Calculated properties

CoLiSi2 (No. 225)
functional: DFT (r2SCAN)
V/N: 10.8 Å³/atom

ReO3-type iron trifluoride (No. 221)
functional: hybrid DFT (HSE06)
V/N: 14.3 Å³/atom
lab value: FeF3 (R-3c): volume = 12.98 Å³/atom (diffraction)

AgPbTeF (P4/nmm)
functional: r2SCAN+rVV10
V/N: 22.2 Å³/atom

barium thorate (BaThO3) (No. 62)
functional: DFT-PBE
V/N: 18.5 Å³/atom
lab value: BaThO3 (Pm-3m): volume = 17.98 Å³/atom (diffraction)

NbSiSe (No. 129)
functional: DFT (r2SCAN)
V/N: 19.1 Å³/atom

Ti3FeN3 (No. 123)
functional: DFT (r2SCAN)
V/N: 9.9 Å³/atom

PaLuO4 (No. 141)
functional: DFT (r2SCAN)
V/N: 12.5 Å³/atom

K2TeBr4 (No. 123)
functional: DFT (r2SCAN)
V/N: 37.1 Å³/atom